According to MACE-MPA-0 (machine-learned potential), Y3Sc2AlN6 in No. 156 has a bulk modulus B of 187 GPa.

At the Stillinger-Weber (force field) level, ordered ZnS0.5Se0.5 in No. 156 (+2% equibiaxial strain in (0001)) shows a total energy per atom referenced to zero strain of 7.018 meV/atom and an average in-plane normal stress (+ tensile, − compressive) of 2.593 GPa.

According to GGA-PBE, ReMoO6 in No. 65 has a volume of 15.0 A^3/atom.

At the PET-OMAD-S (machine-learned potential) level, a sheet of Al2NCl (biaxially strained in plane by +0.75%) shows a total energy per atom referenced to zero strain of 0.710 meV/atom and an average in-plane stress (tensile positive) of 0.400 N/m.

According to GGA-PBEsol, Hg2ZnTe3 in No. 5 (-1% equibiaxial strain in (100)) has a total energy per atom referenced to zero strain of 0.993 meV/atom and an average in-plane normal stress (+ tensile, − compressive) of -0.583 GPa.

According to SevenNet-l3i5 (machine-learned potential), BaHfZn2 in No. 123 (uniaxial strain ∥ [110]: +2%) (remark: doubtful: it relaxed to a cell whose proportions differ from the given one's by over 8%; without LO-TO splitting) has a highest Γ-point phonon frequency of 164 cm⁻¹.

At the GFN1-xTB (tight binding) level, NbWS2Se2 in No. 187 (remark: without LO-TO splitting) shows a highest Γ-point phonon frequency of 433 cm⁻¹.

According to PW91, Na2FeO3 in No. 36 (+1% equibiaxial strain in (001)) has a magnetization M of 0.00 μB per atom.

At the GGA-PBE level, EuGe2 in P6/mmm (+3% biaxial strain in the (0001) plane) shows a ⟨v_F⟩ of 5.997 10⁵ m/s and a maximum local spin moment of 7.013 Bohr magnetons.

At the r²SCAN+SOC level, HgIn in No. 166 (-1.2% equibiaxial strain in (0001)) (remark: doubtful) shows a total energy per atom referenced to zero strain of 0.879 meV/atom.

At the GGA-PBE level, Si2CSn in No. 25 shows a volume of 17.9 A^3/atom.

At the PBE+U level, Na2MnVO4 in No. 12 shows a volume of 11.3 A^3/atom.

At the MACE-MPA-0 (machine-learned potential) level, La2PbGeO6 in No. 123 shows a lowest zone-center optical phonon frequency (negative if imaginary) of -275.1 cm⁻¹.

At the GGA-PBEsol level, BaMnSb2 in No. 139 (+1% equibiaxial strain in (001)) shows a maximum local spin moment of 3.641 Bohr magnetons, a total energy per atom referenced to zero strain of 1.418 meV/atom and an average in-plane normal stress (+ tensile, − compressive) of 0.796 GPa. When BaMnSb2 (I4/mmm) is measured, the ordered moment is 3.95 μB (for Mn, at 4 K, by neutron diffraction, on a single crystal).

According to HSE06@PBE, Zn6SeS2Te3 in No. 157 ((0001) in-plane biaxial strain of +1.6%, no out-of-plane cell relaxation) has a calculated band gap of 1.16 eV.

According to GGA-PBE, L12 MnPt3 in No. 221 (NM calculation) has a mean density of states in a window of roughly ±0.4 eV centred on E_F of 1.879 states/eV per atom.